Calculations on ZnAuSb (P6_3mc) with DFT (PBEsol) yield a cell volume per atom of 21.3 Å^3/atom. Calculations on Au2AgIn2Sn (R3m) (-3.6% biaxial strain in the (0001) plane) with DFT-LDA yield a mean density of states in a window of roughly ±0.2 eV centred on EF of 0.338 states/eV per atom. With DFT (PBEsol), we obtain for Co4NiCu3 (R-3m) (7.5 GPa) a cell volume per atom of 10.5 Å^3/atom. With HSE06 hybrid DFT, we obtain for LuBiC3N6 (R3) (-2% biaxial strain in the (0001) plane) (remark: doubtful) a directional harmonic mean hole mass ⟨1/mh*⟩⁻¹ of 2.380 m₀. Calculations on SnSiO4 (P312) (biaxial ε∥ = +3%, (0001) plane) with CHGNet 0.3.0 (machine-learned potential) yield an elastic strain energy of 15.09 meV atom⁻¹ and a ⟨σ∥⟩ (tension positive) of 4.131 GPa. With SevenNet-l3i5 (machine-learned potential), we obtain for SrLaO4 (C2/m) (C2/m order with 64% unlike pairs) a cell volume per atom of 16.8 Å^3/atom. Calculations on BaSrAgBi (F-43m) (biaxial ε∥ = -2%, (111) plane) with LAK yield a cell volume per atom of 36.5 Å^3/atom. With DFT (PBEsol), we obtain for KNdO2 (R-3m) (biaxial ε∥ = +1%, (10-10) plane) a cell volume per atom of 17.2 Å^3/atom. With DFT-LDA, we obtain for SrPt2O6 (P-31m) a mean density of states in a window of roughly ±0.2 eV centred on EF of 1.070 states/eV per atom. With AK13, we obtain for Cu2CdSiS4 (I-42m) a lowest photon energy hν with α ≥ 10 μm⁻¹ of 3.040 eV, a R(589 nm) of 21.28 %, a refractive index n (λ = 589 nm) of 2.712, an extinction coefficient k at 589 nm of 0.036, a refractive index n (λ = 193 nm) of 2.299 and an extinction coefficient k at 193 nm of 1.332. Calculations on Ni2AgCu6Sn3 (Imm2) with SevenNet-0 (machine-learned potential) yield an E_form of -0.02 eV per atom. Calculations on ZnAlSbSe (R3m) with WC (remark: without LO-TO splitting) yield a top zone-centre optical mode of 345 cm⁻¹. With optB88-vdW, we obtain for iridium monosilicide (P2_1/c) (remark: doubtful: it includes the strain energy of another functional's geometry) an E_form of -0.45 eV per atom. Measurements on IrSi (Pnma) find a formation enthalpy of -128.8 kJ/mol, or -0.6675 eV/atom (powder, high-temperature direct synthesis calorimetry). Calculations on Ta4NbC5 (I4/m) with OFR2 yield a calculated band gap of 0.00 eV. Calculations on Sr3Al2In4 (C2/m) with PET-OMat-S (machine-learned potential) yield a GH of 23.32 GPa, a VRH-averaged elastic modulus E of 57.40 GPa, a polycrystalline Poisson's ratio ν (Hill average) of 0.231, a longitudinal acoustic velocity (polycrystalline average) of 3.715 km/s, a vt (polycrystal) of 2.198 km/s and an elastic Debye temperature θD of 234.2 K. With r2SCAN meta-GGA, we obtain for NiCdF6 (R-3) (+2% uniaxial strain along [0001], other dimensions held) a calculated minimum direct band gap of 2.008 eV. With r2SCAN meta-GGA, we obtain for L12 TiPd3 (biaxial ε∥ = -3%, (111) plane) a mean density of states in a window of roughly ±0.2 eV centred on EF of 0.472 states/eV per atom, an average Fermi velocity of 2.390 10⁵ m/s, an elastic strain energy of 37.72 meV atom⁻¹ and a ⟨σ∥⟩ (tension positive) of -14.48 GPa. With TM, we obtain for PdAuAl2 (P-3m1) an E_form of -0.34 eV per atom. With PBEsol+SOC, we obtain for Mg2Co2Si (P4/mbm) (lattice parameters set to Mg2Co2Ge values) a mean density of states in a window of roughly ±0.2 eV centred on EF of 0.764 states/eV per atom. Calculations on Ag4NpO5 (I4/m) with DFT (PBEsol) (remark: without LO-TO splitting) yield a top zone-centre optical mode of 598 cm⁻¹. With DFT (PBEsol), we obtain for BaGd2Se3 (P-3m1) (remark: not the ground state) a wavenumber of the lowest-lying optical phonon at the Brillouin zone centre (negative if imaginary) of 77.34 cm⁻¹. Calculations on Ta4SnC2Se (P-6m2) (uniaxially strained by -1.5% along [1-100]) with DFT (PBEsol) yield a cell volume per atom of 14.8 Å^3/atom. With DFT (PBEsol), we obtain for keatite (silicon dioxide) (P4_32_12) ([001], [110] shear strain component = +2.4%) an elastic strain energy of 0.661 meV atom⁻¹ and a shear stress component of 0.619 GPa. With HISS, we obtain for NbRu4Al3 (Cmmm) (biaxial ε∥ = -1.6%, (100) plane) a mean density of states in a window of roughly ±0.2 eV centred on EF of 0.202 states/eV per atom.